First-principles data

Q: What does revTPSS give for CsCl-type NiAl?
A: The incompressibility is 175 GPa.
Experimentally, it has a bulk modulus of 166 GPa.

Q: What does DFT-LDA give for YSc4N5 (C2/m) (+1% biaxial strain in the (001) plane)?
A: The E_strain is 3.502 meV/atom and the mean in-plane stress σ∥ (positive = tensile) is 4.648 GPa.

Q: What does GGA-PBEsol give for orthorhombic ordered Ge0.5Si0.5O2 (P2_12_12, No. 18)?
A: The unit-cell parameter a is 4.198 Å, the unit-cell parameter b is 4.645 Å, the c-axis length is 5.205 Å, the D_calc is 5.389 g cm⁻³, the avg. NN distance rNN is 1.807 Å and the minimum first-shell distance around O is 1.780 Å.

Q: What does GGA-PBE give for trigonal ordered InAs0.25Sb0.75 (P3m1, No. 156)?
A: The atomic volume is 35 Å^3/atom.

Task: estimate the PET-OMat-S (machine-learned potential) result for tetragonal Ti2AlCu (P4/mmm, No. 123) (remark: without LO-TO splitting).
Answer: top zone-centre optical mode 310 cm⁻¹

Task: estimate the rSCAN result for BaSrZr2O6 (P4/mmm) (at 6 GPa).
Answer: atomic volume 14 Å^3/atom

Q: What does GGA-PBE give for tausonite (SrTiO3)?
A: The atomic volume is 12 Å^3/atom.
Measurements on it find a volume of 11.91 Å³/atom (diffraction).

Q: What does GGA-PBE give for InGaAlN3 (Cc) (+0.8% uniaxial strain along [010])?
A: The atomic volume is 13 Å^3/atom.

Task: estimate the GFN1-xTB (tight binding) result for a sheet of W2MoS5Se (+0.5% uniaxial strain along a shortest lattice vector).
Answer: calculated band gap Eg 1.7 eV

Q: What does Stillinger-Weber (force field) give for trigonal Cd2ZnS3 (P3m1, No. 156)?
A: The Hill-averaged shear modulus GH is 40.08 GPa, the E_Hill is 101.7 GPa, the single-crystal elastic constant C11 is 133.4 GPa, the single-crystal elastic constant C12 is 45.29 GPa, the single-crystal elastic constant C13 is 42.70 GPa and the single-crystal elastic constant C33 is 133.3 GPa.

Q: What does revPBE give for rhombohedral InGaZnO4 (R3m, No. 160)?
A: The calculated band gap Eg is 1.4 eV.
When InGaZnO4 (R-3m) is measured, the band gap is 3.27 eV (powder, optical gap).

Q: What does PBE+U give for Sr7Ni2MnO12 (C2)?
A: The net magnetic moment μ is 0.2 μB per atom.